Relaxed structures from a DFT study of B on Y's site in YOF (R-3m)

They can include metastable forms and reference structures, such as a clean host or a free molecule. Learned potentials proposed many of the starting structures, and made any amorphous part.

A periodic cell (BF22O22Y21, charge +4), relaxed in HSE06 with forces of up to 0.49 eV/Å left:
66
Lattice="7.5924 -6.5752 0 -7.5924 -2.1917 6.2998 -1.8981 -7.6711 -6.2998" pbc="T T T"
F 0.027 -8.786 -5.667
Y 3.746 -13.067 -4.816
Y -1.857 -9.856 -4.693
Y 1.9 -9.838 -4.55
O 3.835 -10.965 -4.152
O -1.891 -7.526 -4.099
O 1.877 -7.654 -3.938
O -0.049 -10.808 -3.815
B -2.449 -7.685 -2.79
O 5.882 -9.884 -2.55
O -2.559 -9.092 -2.453
O -3.492 -6.805 -2.459
O -5.588 -9.814 -2.356
O 0.12 -13.17 -2.31
O 2.144 -9.942 -2.346
O -0.159 -7.062 -2.311
Y -5.619 -7.671 -1.855
Y -3.847 -11.067 -1.809
Y 4.056 -11.005 -1.849
Y 2.143 -7.818 -1.677
O -1.208 -7.437 -1.728
Y 0.328 -11.049 -1.649
Y 0.102 -4.2 -1.636
F 1.786 -5.581 -1.058
F -1.822 -11.666 -0.976
F 2.194 -12.144 -0.824
F 4.003 -8.854 -0.777
F -7.505 -8.793 -0.776
F -5.64 -12.025 -0.744
F -1.707 -5.182 -0.657
F 0.031 -2.14 -0.735
F 0.359 -9.096 -0.553
F -5.453 -7.872 0.477
F -1.642 -14.029 0.566
F -3.777 -10.758 0.557
F 5.771 -7.623 0.625
F 2.077 -7.545 0.626
F 0.274 -4.264 0.64
F 3.663 -4.341 0.608
F 0.11 -11.475 0.72
F -3.703 -4.367 0.694
F -1.918 -7.659 0.804
Y -7.456 -8.889 1.452
Y -1.965 -11.936 1.553
Y 0.039 -8.664 1.656
Y 3.902 -8.712 1.661
Y -1.849 -5.531 1.656
Y -5.494 -5.372 1.689
Y -3.707 -8.723 1.798
Y 1.948 -5.435 1.761
O -1.804 -9.856 2.201
O 1.982 -9.789 2.186
O 0.086 -6.508 2.232
O 3.892 -6.489 2.232
O -3.774 -6.558 2.298
O -1.746 -3.265 2.267
F -7.252 -6.938 2.441
O 0.067 -8.709 3.93
O -1.868 -5.498 3.945
O -5.669 -5.38 3.924
O -3.67 -8.793 3.996
Y -1.772 -9.851 4.443
Y -5.626 -3.219 4.426
Y -3.786 -6.564 4.508
Y 0.058 -6.546 4.471
F -1.814 -7.589 5.563

A periodic cell (BF22O22Y21, charge -1, net moment 1 μB), relaxed in HSE06 with forces of up to 0.25 eV/Å left:
66
Lattice="7.5924 -6.5752 0 -7.5924 -2.1917 6.2998 -1.8981 -7.6711 -6.2998" pbc="T T T"
F -0.077 -8.758 -5.585
Y 3.766 -13.129 -4.674
Y -1.887 -9.944 -4.484
Y 1.905 -9.866 -4.547
O 0.091 -10.967 -3.981
O 3.762 -11.015 -4.02
O -1.912 -7.676 -3.971
O 1.868 -7.721 -4.016
O 2.02 -14.182 -3.866
B -1.921 -6.998 -2.737
O 5.666 -9.814 -2.354
O -3.165 -6.534 -2.366
O -1.88 -10.126 -2.348
O -5.74 -9.896 -2.302
O 1.964 -9.837 -2.292
O -0.661 -6.621 -2.316
O 0.005 -13.171 -2.239
Y 5.708 -7.672 -1.754
Y 1.882 -7.644 -1.763
Y -3.776 -10.947 -1.728
Y 0.025 -10.912 -1.723
Y 3.872 -10.913 -1.708
Y -5.696 -7.759 -1.675
Y -0.043 -4.414 -1.746
F 2.122 -12.19 -0.909
F -7.53 -8.765 -0.656
F 3.819 -8.748 -0.672
F 1.735 -5.568 -0.662
F -0.051 -2.236 -0.692
F -5.731 -12.071 -0.643
F -1.923 -12.116 -0.617
F -3.978 -8.831 -0.618
F 0.219 -8.791 -0.592
F -1.887 -5.043 -0.465
F 0.078 -11.045 0.63
F 3.746 -4.48 0.637
F -1.887 -14.32 0.696
F -3.801 -10.978 0.725
F -5.731 -7.589 0.716
F 5.711 -7.644 0.71
F -3.969 -4.339 0.726
F 2.021 -7.601 0.805
F 0.11 -4.353 0.829
F -1.913 -7.635 0.87
Y -1.927 -12.039 1.723
Y -7.485 -8.689 1.748
Y -3.781 -8.721 1.735
Y -0.023 -8.723 1.71
Y -1.898 -5.498 1.748
Y 3.775 -8.791 1.772
Y -5.727 -5.481 1.825
Y 1.919 -5.474 1.823
O -1.874 -9.864 2.273
O 1.839 -9.848 2.337
O 0.025 -6.559 2.334
O -7.679 -6.525 2.292
O -3.81 -6.531 2.314
O -1.954 -3.296 2.285
O -3.768 -8.789 4.016
O -0.016 -8.739 4.045
O -1.924 -5.49 4.033
O -5.731 -5.444 4.051
Y -3.863 -6.592 4.53
Y -0.018 -6.551 4.568
Y -5.738 -3.287 4.588
F -1.915 -7.661 5.619

A periodic cell (BF22O22Y21, charge -2), relaxed in HSE06 with forces of up to 0.53 eV/Å left:
66
Lattice="7.5924 -6.5752 0 -7.5924 -2.1917 6.2998 -1.8981 -7.6711 -6.2998" pbc="T T T"
F -0.131 -8.684 -5.53
Y 1.955 -9.853 -4.557
Y 3.713 -13.094 -4.516
Y -1.891 -10.001 -4.508
O 0.105 -10.95 -4.035
O 3.85 -10.911 -4.047
O -1.883 -7.704 -3.718
O 3.5 -12.966 -2.399
O -1.898 -10.3 -2.393
B -1.891 -7.687 -2.399
O 0.33 -6.386 -2.401
O 0.012 -13.151 -2.29
O 1.972 -9.85 -2.314
O 5.692 -9.809 -2.31
Y 3.828 -10.965 -1.732
Y -3.817 -10.948 -1.746
Y 0.041 -10.94 -1.732
Y -5.673 -7.672 -1.741
Y 1.902 -7.663 -1.742
Y 5.692 -7.643 -1.745
Y -0.022 -4.381 -1.732
F -7.577 -8.758 -0.702
F -0.012 -2.189 -0.681
F -1.88 -12.242 -0.567
F -5.773 -12.026 -0.641
F 1.825 -12.03 -0.607
F -4.038 -8.869 -0.61
F 0.217 -8.873 -0.628
F 3.862 -8.699 -0.631
F 1.97 -5.4 -0.603
F -1.886 -5.204 -0.575
F -3.741 -10.992 0.647
F -0.062 -10.941 0.712
F -5.744 -7.616 0.743
F 1.899 -7.615 0.695
F -3.905 -4.362 0.692
F 3.869 -4.376 0.706
F -1.886 -14.479 0.793
F 5.835 -7.579 0.773
F 0.067 -4.365 0.751
F -1.912 -7.64 0.897
Y -1.897 -12.016 1.746
Y 3.755 -8.776 1.736
Y -3.77 -8.733 1.689
Y -0.047 -8.719 1.676
Y -1.927 -5.494 1.709
Y -7.477 -8.701 1.784
Y 1.914 -5.472 1.768
Y -5.738 -5.439 1.752
O -5.629 -9.897 2.23
O -1.977 -3.297 2.227
O -1.91 -9.847 2.309
O 1.839 -9.832 2.294
O 3.768 -6.62 2.262
O -7.632 -6.509 2.276
O -3.848 -6.534 2.305
O 0.011 -6.539 2.32
O -3.79 -8.742 3.995
O -0.02 -8.743 4.004
O -1.936 -5.472 4.011
O -5.718 -5.439 4.012
O -3.841 -2.222 3.965
Y -3.829 -6.566 4.544
Y -0.006 -6.552 4.554
Y -5.731 -3.258 4.553
F -1.915 -7.648 5.588

A periodic cell (BF22O22Y21, charge +4), relaxed in DD-RSH-CAM with forces of up to 0.17 eV/Å left:
66
Lattice="7.5924 -6.5752 0 -7.5924 -2.1917 6.2998 -1.8981 -7.6711 -6.2998" pbc="T T T"
F 0.016 -8.782 -5.663
Y 3.743 -13.046 -4.845
Y -1.896 -9.869 -4.642
Y 1.884 -9.838 -4.549
O 3.836 -10.967 -4.157
O -1.864 -7.548 -4.034
O 1.817 -7.652 -3.898
O -0.041 -10.811 -3.81
B -2.631 -7.841 -2.888
O 5.894 -9.882 -2.566
O -2.629 -9.123 -2.482
O -3.499 -6.853 -2.494
O -5.609 -9.82 -2.391
O 0.116 -13.173 -2.328
O 2.166 -9.945 -2.342
O -0.135 -6.926 -2.044
Y -3.832 -11.01 -1.867
Y 4.066 -11.012 -1.864
Y -5.63 -7.683 -1.888
Y 0.333 -11.06 -1.656
Y 2.217 -7.837 -1.675
Y 0.118 -4.149 -1.626
O -1.027 -7.321 -1.397
F 1.817 -5.561 -1.077
F -1.828 -11.699 -0.981
F 2.187 -12.173 -0.864
F -5.642 -12.001 -0.761
F 4.042 -8.861 -0.783
F -7.517 -8.792 -0.791
F 0.023 -2.113 -0.74
F -1.705 -5.126 -0.643
F 0.408 -9.122 -0.537
F -5.46 -7.933 0.45
F -1.662 -14.063 0.581
F -3.788 -10.759 0.581
F 5.791 -7.601 0.645
F 2.09 -7.545 0.601
F 3.674 -4.32 0.599
F 0.331 -4.229 0.616
F 0.106 -11.529 0.709
F -3.757 -4.392 0.657
F -1.925 -7.662 0.855
Y -7.458 -8.886 1.404
Y -1.978 -11.928 1.538
Y 3.906 -8.728 1.642
Y 0.045 -8.655 1.666
Y -1.878 -5.523 1.666
Y -5.504 -5.365 1.687
Y 1.953 -5.43 1.743
Y -3.706 -8.722 1.794
O -1.797 -9.86 2.192
O 1.974 -9.789 2.176
O 0.088 -6.493 2.213
O 3.893 -6.477 2.206
O -1.795 -3.339 2.194
O -3.802 -6.565 2.298
F -7.23 -6.988 2.469
O 0.07 -8.693 3.915
O -1.87 -5.489 3.938
O -5.669 -5.359 3.916
O -3.65 -8.804 3.98
Y -1.749 -9.842 4.43
Y 0.047 -6.524 4.447
Y -5.62 -3.21 4.42
Y -3.782 -6.544 4.5
F -1.82 -7.587 5.549

A periodic cell (BF22O22Y21, charge +3, net moment 1 μB), relaxed in DD-RSH-CAM with forces of up to 0.19 eV/Å left:
66
Lattice="7.5924 -6.5752 0 -7.5924 -2.1917 6.2998 -1.8981 -7.6711 -6.2998" pbc="T T T"
F 0.032 -8.792 -5.66
Y 3.779 -13.1 -4.779
Y -1.917 -9.854 -4.626
Y 1.901 -9.85 -4.557
O 3.848 -10.973 -4.134
O -1.866 -7.567 -4.114
O 1.878 -7.661 -3.93
O -0.037 -10.827 -3.829
B -2.384 -7.772 -2.763
O 5.888 -9.909 -2.546
O -2.553 -9.142 -2.5
O -3.458 -6.846 -2.479
O 2.133 -9.934 -2.35
O -5.61 -9.824 -2.37
O -0.182 -6.731 -2.36
O 0.127 -13.175 -2.32
Y -3.801 -10.985 -1.879
Y -5.596 -7.684 -1.882
Y 4.044 -11.013 -1.847
O -1.187 -7.301 -1.8
Y 0.308 -11.037 -1.669
Y 2.105 -7.803 -1.686
Y 0.099 -4.253 -1.617
F -1.817 -11.716 -0.966
F 1.859 -5.55 -0.951
F 2.162 -12.158 -0.865
F -5.623 -12.012 -0.767
F 3.983 -8.851 -0.792
F -7.506 -8.798 -0.759
F 0.014 -2.166 -0.737
F 0.362 -9.058 -0.581
F -1.751 -5.119 -0.607
F -5.414 -7.904 0.453
F -1.651 -14.043 0.582
F -3.76 -10.768 0.572
F 2.07 -7.584 0.627
F 5.754 -7.641 0.628
F 0.274 -4.273 0.643
F 3.704 -4.319 0.628
F 0.11 -11.383 0.712
F -3.782 -4.387 0.667
F -1.911 -7.68 0.864
Y -7.477 -8.896 1.487
Y -1.959 -11.943 1.559
Y 0.039 -8.681 1.662
Y 3.888 -8.739 1.653
Y -1.857 -5.532 1.667
Y -5.51 -5.376 1.708
Y 1.953 -5.433 1.739
Y -3.706 -8.727 1.812
O -1.81 -9.876 2.225
O 1.969 -9.806 2.214
O 0.1 -6.522 2.229
O 3.885 -6.497 2.215
O -1.817 -3.348 2.2
F -7.242 -6.859 2.348
O -3.786 -6.556 2.314
O 0.059 -8.717 3.935
O -5.676 -5.403 3.944
O -3.677 -8.797 4
O -1.841 -5.491 3.952
Y -1.773 -9.869 4.459
Y -3.754 -6.546 4.522
Y 0.066 -6.545 4.465
Y -5.631 -3.233 4.453
F -1.81 -7.595 5.582

A periodic cell (BF22O22Y21, charge +2), relaxed in DD-RSH-CAM with forces of up to 0.20 eV/Å left:
66
Lattice="7.5924 -6.5752 0 -7.5924 -2.1917 6.2998 -1.8981 -7.6711 -6.2998" pbc="T T T"
F 0.039 -8.798 -5.661
Y 3.825 -13.102 -4.742
Y 1.9 -9.857 -4.573
Y -1.93 -9.836 -4.616
O -1.861 -7.583 -4.172
O 3.845 -10.954 -4.139
O 1.906 -7.689 -3.978
O -0.052 -10.844 -3.846
B -2.242 -7.745 -2.718
O 5.871 -9.914 -2.531
O -2.604 -9.126 -2.511
O -3.381 -6.783 -2.478
O -0.128 -6.514 -2.459
O 2.097 -9.926 -2.373
O -5.628 -9.823 -2.369
O 0.156 -13.183 -2.319
Y -3.796 -10.962 -1.887
Y 4.036 -11.025 -1.853
Y -5.543 -7.681 -1.89
O -1.005 -7.515 -1.937
Y 5.78 -7.691 -1.816
Y 0.298 -11.032 -1.679
Y 1.965 -7.762 -1.735
Y 0.06 -4.343 -1.638
F -1.81 -11.733 -0.994
F 2.16 -12.147 -0.863
F 1.887 -5.526 -0.864
F -5.625 -12.01 -0.773
F 3.939 -8.847 -0.797
F -7.52 -8.796 -0.741
F -0.004 -2.175 -0.725
F -1.789 -5.12 -0.582
F 0.464 -9.131 -0.479
F -5.371 -7.904 0.432
F -3.721 -10.762 0.541
F -1.692 -14.044 0.575
F 5.727 -7.655 0.619
F 3.715 -4.31 0.644
F 0.096 -11.371 0.696
F 2.062 -7.565 0.653
F -3.805 -4.373 0.681
F 0.233 -4.299 0.655
F -1.899 -7.682 0.899
Y -7.487 -8.892 1.544
Y -1.944 -11.96 1.574
Y 3.866 -8.738 1.643
Y 0.034 -8.679 1.691
Y -1.857 -5.532 1.675
Y -5.524 -5.37 1.714
Y 1.961 -5.435 1.735
Y -3.707 -8.739 1.809
O -1.815 -9.884 2.245
O 1.952 -9.808 2.239
F -7.272 -6.774 2.239
O 3.908 -6.496 2.221
O -1.836 -3.35 2.192
O -3.79 -6.555 2.315
O 0.103 -6.519 2.251
O -5.692 -5.425 3.947
O -3.723 -8.79 3.996
O 0.04 -8.72 3.963
O -1.842 -5.492 3.958
Y -3.765 -6.548 4.529
Y 0.075 -6.54 4.484
Y -5.652 -3.245 4.482
F -1.831 -7.609 5.589

A periodic cell (BF22O22Y21), relaxed in DD-RSH-CAM with forces of up to 0.17 eV/Å left:
66
Lattice="7.5924 -6.5752 0 -7.5924 -2.1917 6.2998 -1.8981 -7.6711 -6.2998" pbc="T T T"
F 0.05 -8.856 -5.631
Y 3.788 -13.179 -4.609
Y -1.889 -9.855 -4.6
Y 1.905 -9.865 -4.543
O -1.905 -7.643 -4.341
O 3.778 -11.074 -3.959
O 1.96 -14.174 -3.894
O -0.033 -10.924 -3.877
O 1.861 -7.641 -3.945
B -1.901 -7.671 -2.751
O -1.934 -9.145 -2.474
O -0.615 -6.966 -2.45
O -3.186 -6.92 -2.441
O 1.967 -9.896 -2.334
O 5.672 -9.838 -2.331
O 0.042 -13.141 -2.201
Y -3.834 -10.862 -1.751
Y 3.91 -11.028 -1.742
Y 0.086 -10.892 -1.694
Y 1.855 -7.768 -1.725
Y -5.598 -7.737 -1.696
Y 5.678 -7.658 -1.733
Y -0.101 -4.41 -1.675
F 1.646 -5.643 -0.966
F 2.155 -12.158 -0.89
F -1.912 -11.709 -0.93
F -5.634 -11.996 -0.707
F 3.743 -8.86 -0.709
F -7.541 -8.803 -0.664
F -0.067 -2.203 -0.69
F -4.09 -8.972 -0.494
F 0.325 -8.972 -0.472
F -1.898 -5.142 -0.495
F -1.845 -14.037 0.581
F 3.624 -4.382 0.648
F 0.04 -11.252 0.666
F 5.576 -7.709 0.653
F -5.751 -7.566 0.737
F 0.15 -4.358 0.734
F -3.77 -11.079 0.841
F 2.018 -7.544 0.771
F -3.875 -4.372 0.832
F -1.911 -7.636 0.976
Y -7.581 -8.766 1.707
Y 3.765 -8.774 1.732
Y -1.886 -12.062 1.776
Y -3.765 -8.753 1.776
Y -0.031 -8.693 1.773
Y -5.72 -5.489 1.848
Y -1.918 -5.493 1.783
Y 1.913 -5.453 1.877
O -1.853 -9.888 2.305
O 1.822 -9.846 2.32
O -1.845 -3.269 2.345
O -7.595 -6.667 2.446
O -3.844 -6.574 2.374
O 0.035 -6.521 2.354
O -3.841 -2.197 3.942
O -3.79 -8.794 4.046
O -1.914 -5.469 4.039
O -0.033 -8.714 4.056
O -5.727 -5.455 4.075
Y -3.817 -6.565 4.578
Y 0.003 -6.529 4.576
Y -5.73 -3.272 4.567
F -1.921 -7.634 5.663

A periodic cell (BF22O22Y21, charge -1, net moment 1 μB), relaxed in DD-RSH-CAM with forces of up to 0.25 eV/Å left:
66
Lattice="7.5924 -6.5752 0 -7.5924 -2.1917 6.2998 -1.8981 -7.6711 -6.2998" pbc="T T T"
F -0.078 -8.761 -5.585
Y 3.759 -13.13 -4.681
Y 1.913 -9.86 -4.554
Y -1.884 -9.944 -4.483
O 0.104 -10.966 -3.982
O 3.76 -11.008 -4.031
O -1.913 -7.666 -3.979
O 1.87 -7.72 -4.008
O 2.013 -14.181 -3.862
B -1.926 -6.974 -2.769
O -1.877 -10.166 -2.354
O 5.669 -9.821 -2.356
O -3.153 -6.512 -2.397
O 1.971 -9.835 -2.296
O -0.685 -6.584 -2.349
O -0.001 -13.171 -2.239
Y 1.91 -7.655 -1.759
Y 5.715 -7.682 -1.751
Y -0.043 -4.413 -1.752
Y -3.782 -10.957 -1.726
Y 0.035 -10.921 -1.726
Y 3.877 -10.917 -1.716
Y -5.714 -7.766 -1.679
F 2.139 -12.205 -0.94
F -7.526 -8.765 -0.655
F 3.826 -8.755 -0.676
F 1.725 -5.58 -0.652
F -0.05 -2.24 -0.699
F -5.73 -12.073 -0.642
F -1.933 -12.127 -0.606
F -4.016 -8.845 -0.602
F 0.254 -8.796 -0.58
F -1.885 -5.024 -0.454
F 0.084 -11.05 0.617
F 3.748 -4.49 0.632
F -1.888 -14.325 0.696
F -3.797 -10.974 0.729
F -5.742 -7.583 0.715
F 5.708 -7.64 0.709
F -3.979 -4.338 0.724
F 2.028 -7.602 0.819
F 0.108 -4.344 0.846
F -1.914 -7.634 0.928
Y -1.929 -12.038 1.718
Y -7.482 -8.684 1.747
Y -3.78 -8.722 1.741
Y -0.019 -8.721 1.719
Y 3.771 -8.793 1.769
Y -5.729 -5.475 1.828
Y -1.9 -5.49 1.756
Y 1.918 -5.475 1.82
O -1.868 -9.868 2.278
O 1.835 -9.849 2.345
O 0.026 -6.555 2.339
O -7.677 -6.516 2.288
O -3.817 -6.529 2.318
O -1.96 -3.29 2.287
O -3.757 -8.794 4.018
O -0.015 -8.737 4.047
O -1.93 -5.492 4.033
O -3.847 -2.228 3.993
O -5.732 -5.44 4.053
Y -3.869 -6.591 4.531
Y -0.022 -6.546 4.574
Y -5.737 -3.287 4.593
F -1.915 -7.663 5.617

A periodic cell (BF22O22Y21, charge -2), relaxed in DD-RSH-CAM with forces of up to 0.87 eV/Å left:
66
Lattice="7.5924 -6.5752 0 -7.5924 -2.1917 6.2998 -1.8981 -7.6711 -6.2998" pbc="T T T"
F -0.135 -8.679 -5.528
Y 1.955 -9.849 -4.56
Y 3.708 -13.091 -4.529
Y -1.888 -10.005 -4.518
O 3.847 -10.908 -4.051
O 0.108 -10.956 -4.036
O -1.884 -7.705 -3.72
O 3.462 -12.945 -2.418
O -1.898 -10.341 -2.409
B -1.891 -7.689 -2.413
O 0.368 -6.363 -2.419
O 0.009 -13.15 -2.295
O 1.973 -9.85 -2.321
O 5.689 -9.807 -2.314
Y -3.824 -10.952 -1.744
Y 3.824 -10.958 -1.734
Y 0.047 -10.946 -1.731
Y -5.683 -7.672 -1.745
Y 1.908 -7.665 -1.741
Y 5.695 -7.643 -1.748
Y -0.02 -4.37 -1.738
F -7.575 -8.758 -0.711
F -0.01 -2.19 -0.689
F -1.878 -12.259 -0.561
F -5.774 -12.028 -0.64
F 1.818 -12.031 -0.602
F -4.078 -8.887 -0.593
F 0.253 -8.894 -0.612
F 3.867 -8.692 -0.63
F 1.977 -5.394 -0.598
F -1.885 -5.167 -0.561
F -3.739 -10.999 0.648
F -0.065 -10.944 0.718
F 1.902 -7.613 0.7
F -3.912 -4.356 0.693
F 3.872 -4.374 0.71
F -1.887 -14.49 0.799
F -5.749 -7.612 0.754
F 5.842 -7.575 0.776
F 0.071 -4.361 0.759
F -1.912 -7.64 0.958
Y -1.896 -12.015 1.744
Y 3.754 -8.776 1.732
Y -3.767 -8.736 1.694
Y -0.044 -8.723 1.683
Y -1.935 -5.497 1.714
Y -5.74 -5.43 1.749
Y -7.474 -8.698 1.772
Y 1.916 -5.479 1.766
O -5.626 -9.894 2.229
O -1.975 -3.3 2.226
O -1.911 -9.853 2.309
O 1.841 -9.83 2.297
O 3.767 -6.621 2.258
O -7.628 -6.506 2.273
O -3.858 -6.533 2.307
O 0.013 -6.534 2.321
O -3.792 -8.741 3.995
O -0.019 -8.744 4.003
O -1.934 -5.47 4.01
O -5.715 -5.437 4.009
O -3.843 -2.223 3.957
Y -3.827 -6.566 4.542
Y -0.006 -6.558 4.554
Y -5.732 -3.256 4.553
F -1.918 -7.648 5.577

A periodic cell (BF22O22Y21, charge +4, net moment 2 μB), relaxed in HSE06 with forces of up to 0.82 eV/Å left:
66
Lattice="7.5924 -6.5752 0 -7.5924 -2.1917 6.2998 -1.8981 -7.6711 -6.2998" pbc="T T T"
F 0.016 -8.794 -5.674
Y 3.755 -13.047 -4.836
Y -1.894 -9.869 -4.631
Y 1.888 -9.835 -4.553
O 3.833 -10.966 -4.154
O -1.848 -7.541 -4.018
O 1.823 -7.646 -3.902
O -0.04 -10.814 -3.813
B -2.615 -7.843 -2.867
O 5.894 -9.888 -2.575
O -2.609 -9.13 -2.459
O -3.481 -6.848 -2.455
O -5.609 -9.819 -2.388
O 0.114 -13.174 -2.326
O 2.162 -9.942 -2.345
O -0.131 -6.876 -2.039
Y -3.833 -11.015 -1.864
Y 4.063 -11.015 -1.864
Y -5.622 -7.682 -1.88
Y 0.322 -11.053 -1.659
Y 2.214 -7.833 -1.679
Y 0.118 -4.162 -1.629
O -1.022 -7.294 -1.381
F 1.826 -5.568 -1.053
F -1.831 -11.695 -0.978
F 2.189 -12.169 -0.857
F -5.642 -12.007 -0.758
F 4.05 -8.861 -0.779
F -7.513 -8.787 -0.797
F 0.024 -2.114 -0.737
F 0.365 -9.106 -0.559
F -1.715 -5.125 -0.636
F -5.455 -7.92 0.452
F -1.662 -14.062 0.577
F -3.804 -10.752 0.567
F 2.084 -7.55 0.607
F 5.797 -7.603 0.649
F 3.68 -4.324 0.6
F 0.32 -4.244 0.624
F 0.102 -11.523 0.702
F -3.758 -4.387 0.651
F -1.942 -7.675 0.799
Y -7.462 -8.888 1.404
Y -1.982 -11.929 1.532
Y 3.906 -8.73 1.647
Y 0.041 -8.661 1.657
Y -1.878 -5.526 1.661
Y -5.507 -5.373 1.684
Y 1.954 -5.431 1.747
Y -3.711 -8.728 1.788
O -1.797 -9.86 2.185
O 1.964 -9.793 2.169
O 0.082 -6.5 2.203
O 3.906 -6.48 2.213
O -1.795 -3.338 2.196
O -3.796 -6.57 2.292
F -7.232 -6.977 2.459
O 0.068 -8.694 3.914
O -1.868 -5.494 3.939
O -5.666 -5.368 3.916
O -3.652 -8.8 3.981
Y -1.751 -9.852 4.425
Y 0.048 -6.524 4.444
Y -5.624 -3.215 4.415
Y -3.778 -6.546 4.5
F -1.818 -7.59 5.546

A periodic cell (BF22O22Y21, charge +1, net moment 1 μB), relaxed in HSE06 with forces of up to 0.18 eV/Å left:
66
Lattice="7.5924 -6.5752 0 -7.5924 -2.1917 6.2998 -1.8981 -7.6711 -6.2998" pbc="T T T"
F 0.022 -8.854 -5.613
Y 3.742 -13.154 -4.661
Y -1.896 -9.844 -4.63
Y 1.88 -9.869 -4.51
O -1.91 -7.573 -4.304
O 3.772 -11.067 -4.006
O 1.977 -14.196 -3.873
O 1.844 -7.661 -3.927
O -0.09 -10.873 -3.781
B -1.904 -7.383 -2.763
O -0.644 -6.754 -2.442
O -3.175 -6.744 -2.437
O 2.034 -9.94 -2.312
O 5.691 -9.859 -2.349
O -1.908 -8.812 -2.289
O 0.055 -13.2 -2.187
Y 3.95 -11.068 -1.77
Y 5.689 -7.687 -1.755
Y -3.963 -11.023 -1.652
Y -5.646 -7.8 -1.678
Y 1.956 -7.813 -1.695
Y -0.097 -4.471 -1.703
Y 0.235 -11.026 -1.609
F -1.892 -11.601 -1.063
F 1.691 -5.669 -0.975
F 2.16 -12.183 -0.851
F -5.712 -12.073 -0.663
F 3.776 -8.868 -0.672
F -7.564 -8.829 -0.672
F -0.072 -2.187 -0.668
F -4.01 -8.972 -0.577
F 0.29 -8.965 -0.543
F -1.877 -5.137 -0.456
F -1.845 -13.99 0.52
F 0.036 -11.264 0.659
F 5.605 -7.723 0.681
F -5.724 -7.616 0.708
F 3.591 -4.413 0.684
F 0.216 -4.322 0.719
F -3.791 -11.097 0.773
F 2.018 -7.545 0.775
F -1.921 -7.625 0.879
F -3.839 -4.375 0.89
Y -3.753 -8.769 1.741
Y -7.549 -8.746 1.662
Y -0.044 -8.695 1.726
Y -1.884 -12.069 1.768
Y 3.773 -8.784 1.763
Y -5.71 -5.497 1.848
Y -1.934 -5.506 1.795
Y 1.891 -5.455 1.893
O -1.859 -9.893 2.266
O 1.799 -9.857 2.293
O 0.013 -6.516 2.335
O -7.577 -6.667 2.396
O -3.844 -6.614 2.368
O -1.779 -3.233 2.439
O -3.777 -8.839 4.03
O -0.052 -8.723 4.026
O -3.884 -2.254 3.969
O -5.746 -5.483 4.065
O -1.962 -5.52 4.068
Y -5.782 -3.306 4.545
Y -3.868 -6.632 4.573
Y -0.023 -6.565 4.558
F -1.937 -7.668 5.655

A periodic cell (BF22O22Y21, charge +4), relaxed in DD-RSH-CAM with forces of up to 0.18 eV/Å left:
66
Lattice="7.5924 -6.5752 0 -7.5924 -2.1917 6.2998 -1.8981 -7.6711 -6.2998" pbc="T T T"
F 0.019 -8.786 -5.67
Y 3.745 -13.077 -4.809
Y 1.9 -9.85 -4.54
O 3.839 -10.968 -4.154
O -1.9 -7.568 -4.091
O 1.88 -7.669 -3.947
O -0.063 -10.804 -3.809
B -2.369 -7.588 -2.755
O 5.894 -9.896 -2.559
O -3.457 -6.766 -2.477
O -5.579 -9.83 -2.356
O -0.144 -6.898 -2.377
O 0.126 -13.183 -2.307
O 2.137 -9.94 -2.342
O -2.592 -9.02 -2.341
Y 4.052 -10.992 -1.856
Y -5.621 -7.684 -1.861
Y -3.869 -11.112 -1.804
O -1.192 -7.32 -1.798
Y 2.115 -7.814 -1.685
Y 0.338 -11.063 -1.645
Y 0.106 -4.231 -1.645
F -1.821 -11.633 -1.007
F 1.828 -5.567 -1.035
F 2.198 -12.158 -0.841
F 3.992 -8.862 -0.784
F -7.51 -8.806 -0.777
F -5.653 -12.042 -0.747
F 0.018 -2.162 -0.743
F 0.344 -9.087 -0.569
F -1.731 -5.103 -0.611
F -5.446 -7.915 0.454
F -1.643 -14.037 0.561
F -3.768 -10.783 0.554
F 2.076 -7.555 0.623
F 5.767 -7.642 0.625
F 0.312 -4.265 0.621
F 3.675 -4.346 0.627
F 0.113 -11.475 0.698
F -3.731 -4.367 0.731
F -1.916 -7.656 0.84
Y -7.448 -8.895 1.459
Y -1.962 -11.941 1.553
Y 0.032 -2.212 1.568
Y 0.032 -8.665 1.652
Y 3.905 -8.73 1.662
Y -1.867 -5.534 1.669
Y -5.504 -5.37 1.707
Y -3.706 -8.735 1.797
Y 1.949 -5.442 1.762
O -1.806 -9.867 2.202
O 1.972 -9.787 2.197
O 0.088 -6.51 2.235
O 3.9 -6.501 2.237
O -3.794 -6.572 2.306
O -1.732 -3.28 2.279
F -7.228 -6.915 2.398
O 0.057 -8.716 3.93
O -5.677 -5.383 3.932
O -3.678 -8.815 3.989
O -1.873 -5.524 3.956
Y -1.778 -9.864 4.439
Y -5.634 -3.222 4.425
Y -3.793 -6.588 4.511
Y 0.058 -6.565 4.465
F -1.82 -7.606 5.574
